DFT results

Task: estimate the r²SCAN result for tantalum molybdenum nitride (TaMo₂N) in No. 12.
Answer: average of the 2 shortest interatomic distances from the Mo site 2.133 Å

Q: What does HSEsol give for SrRh₂B₂N in No. 139 (at 2.5 GPa) (remark: without LO-TO splitting)?
A: The maximum zone-center phonon frequency (no LO-TO splitting) is 1222 cm-1.

Task: estimate the HSE result for thortveitite-type In₂Si₂O₇ (+2% uniaxial strain along [001], other dimensions held).
Answer: calculated VBM–CBM gap 4.6 eV

Q: What does MACE-MPA-0 (machine-learned potential) give for HfVP in P-62m?
A: The bulk modulus K is 192 GPa.

Q: What does MS-B86bl give for the Ta-Cr-Mo compound Ta₃CrMo₂ in No. 123?
A: The volume is 16 Å³/atom.

Q: What does GGA-PBEsol give for ordered MgSe₀.₅Te₀.₅ in No. 156?
A: The volume is 30 Å³/atom.

Q: What does HSE give for barium calcium bismuth oxide (Ba₃Ca₂Bi₂O₂) in No. 115?
A: The m_e* is 0.20 m0.

Task: estimate the HSE06@PBE result for cesium nitride (CsN₃) in No. 123.
Answer: calculated min. direct gap 5.055 eV

Q: What does r2SCAN+D3(BJ) give for lanthanum nitride (La₃N₂) in No. 166?
A: The D_calc is 6.507 g/cm3, the mean nearest-neighbour distance is 2.516 Å, the unit-cell parameter a is 3.678 Å, the lattice constant c is 29.06 Å and the avg. 1NN shell distance (La site) is 2.583 Å.

Q: What does WC give for the Sr-Ni-Zn-Ga compound SrNiZnGa in No. 160?
A: The average DOS within approximately ±0.2 eV of the Fermi level is 0.564 states/eV per atom and the average Fermi velocity is 4.436 10⁵ m/s.

Q: What does r2SCAN+SOC give for ordered AgMg₀.₅Hg₀.₅F₃ in No. 148?
A: The volume is 14 Å³/atom.

Task: estimate the GGA-PBEsol result for Ag2In2SeS3 in Pm.
Answer: average DOS within approximately ±0.4 eV of the Fermi level 0.078 states/eV per atom, isotropic shear modulus μ (Hill approximation) 13.22 GPa, E_VRH 36.74 GPa, maximum zone-centre phonon frequency ω_max of the modelled cell 344.0 cm-1, mixing energy relative to AgInS₂ and AgInSe₂ in the Pmn21 structure -0.986 meV atom⁻¹ and VRH Poisson's ratio 0.389

Task: estimate the r²SCAN result for ordered K₁.₅Na₁.₅H₂F in No. 8.
Answer: relative permittivity ε_r (electronic contribution, averaged over directions) 2.428 and isotropically averaged refractive index n(λ → ∞) 1.558

Task: estimate the GGA-PBEsol result for titanium hafnium molybdenum carbide (Ti₂HfMoC₄) in No. 10 (on the lattice of Ti2WMoC4).
Answer: electron-phonon mass enhancement parameter λ 0.596 and conduction-electron mean free path at room temperature 5.114 nm

Q: What does GGA-PBEsol give for the V-Mn-Zn-Cd compound V₃Mn₆Zn₂Cd in No. 65 (remark: doubtful)?
A: The bulk modulus K is 156 GPa.

Q: What does HSE12s give for GaMoO4F in P4/nmm (at 4 GPa)?
A: The calculated VBM–CBM gap is 5.0 eV.

Q: What does GGA-PBEsol give for antiperovskite Y₃AlC?
A: The isotropic shear modulus μ (Hill approximation) is 65.65 GPa, the E_VRH is 155.9 GPa, the c11 is 178.8 GPa, the c12 is 35.32 GPa, the c44 is 61.88 GPa and the VRH Poisson's ratio is 0.188.

Task: estimate the HSEsol result for lanthanum nickel oxide (LaNiO₃) in No. 167.
Answer: volume 11 Å³/atom
Experimentally, it has a volume of 11.25 Å³/atom (diffraction).

Q: What does LDA give for La₂Ge₂Se in No. 166 (remark: without LO-TO splitting)?
A: The maximum zone-center phonon frequency (no LO-TO splitting) is 193 cm-1.

Q: What does GLLB-SC give for zinc-blende Si₀.₅Ge₀.₅ (+4.5% shear strain between [001] and [110])?
A: The calculated min. direct gap is 1.732 eV.

Q: What does HLE17 give for ScNaTe2 in P-3m1?
A: The hole effective mass (harmonic mean over directions) is 0.361 m0.

Q: What does HISS give for CdZn2Se3 in P3m1 (at 4.5 GPa)?
A: The calculated VBM–CBM gap is 2.5 eV.

Q: What does rigid-ion Morse (force field) give for calcium zinc oxide (Ca₂Zn₃O₅) in No. 166?
A: The volume is 11 Å³/atom.

Task: estimate the HSE result for NaAsS₂ in No. 6 (on the lattice of NaSbS2).
Answer: calculated VBM–CBM gap 1.0 eV
In experiments on unstrained NaAsS2 (P21/c), the band gap is 2.23 eV.